| Compound | Symmetry | Case | Method | Remark | Result | measured |
|---|---|---|---|---|---|---|
| Ca₂BiTaO₆ | Pmm2 | - | TPSS | doubtful | hole effective mass (harmonic mean over directions) 1.214 m₀ | - |
| Co₃Ni₂Si₁₀ | Immm | +1% biaxial strain parallel to (001) | MACE-MPA-0 (machine-learned potential) | - | volume per atom 13.3 Å^3/atom | - |
| Ga₃Te₂S | I4/mmm | under 3 GPa pressure | r2SCAN+rVV10 | - | DOS near EF (about ±0.2 eV) 0.381 states/eV per atom | - |
| WS3 | Pm-3m | - | SevenNet-0 (machine-learned potential) | - | volume per atom 25.3 Å^3/atom | - |
| NaAgClBr | R3m | (0001) plane strained biaxially by +3%, remaining dimensions unchanged | PBE+D3 | - | lowest zone-center optical phonon frequency (negative if imaginary) 47.68 1/cm | - |
| Ca₂Cu₂VO₅ | Cmmm | - | PBE+U | - | lattice parameter a 4.031 Å; unit-cell parameter b 19.28 Å; c-axis length 3.273 Å | - |
| ScGaAl₂N₄ | Pm | (001) plane strained biaxially by +1.6%, remaining dimensions unchanged | DFT (PBE) | - | hole effective mass (harmonic mean over directions) 3.530 m₀; strain energy 6.922 meV per atom; half-trace of the in-plane stress tensor (compression negative) 5.829 GPa | - |
| CrGa₄ | Immm | fixed MoGa₄ cell | DFT (PBE) | - | computed VBM–CBM gap 0.00 eV | - |
| BaPbZr₂O₆ | Amm2 | - | DFT (PBEsol) | - | lattice parameter a 8.326 Å; unit-cell parameter b 5.887 Å; c-axis length 5.958 Å; density 7.085 g cm⁻³; average nearest-neighbor distance 2.165 Å; shortest Zr–neighbor distance in the first coordination shell 2.042 Å | - |
| CdZnSe2 | P3m1 | - | GLLB-SC | - | computed VBM–CBM gap 1.43 eV | CdZnSe2 (alloy, F-43m): band gap 2.1 eV (experimental value quoted from Adachi's 2009 compilation) |
| Pb2CGe | R3m | - | DFT (r2SCAN) | doubtful | Fermi-surface average of vF 7.865 10⁵ m/s | - |
| NiAs-type molybdenum mononitride | P6₃/mmc | +1.5% biaxial strain parallel to (0001) | DFT (r2SCAN) | - | DOS near EF (about ±0.2 eV) 0.465 states/eV per atom; Fermi-surface average of vF 7.019 10⁵ m/s; strain energy 9.146 meV per atom; half-trace of the in-plane stress tensor (compression negative) 9.515 GPa | - |
| silver indium tungstate (AgInW₂O₈) | I4̄ | - | HSE06@PBE | - | computed VBM–CBM gap 2.62 eV | AgInW2O8 (phase not stated): band gap 3.12 eV |
| ZrPtSi | Pnma | - | DFT (PBEsol) | - | ΔHf -1.24 eV per atom | - |
| Ti2TaVS8 | Cmm2 | - | DFT (r2SCAN) | - | total magnetic moment per atom 0.15 μB/atom | - |
| BaGe₂P₂ | I4/mmm | - | PET-MAD-S 1.6 (machine-learned potential) | - | GH 5.89 GPa; Hill-averaged Young's modulus 16.87 GPa; elastic stiffness coefficient c11 63.28 GPa; elastic stiffness coefficient c12 45.16 GPa; elastic stiffness coefficient c13 25.02 GPa; elastic stiffness coefficient c33 61.31 GPa | - |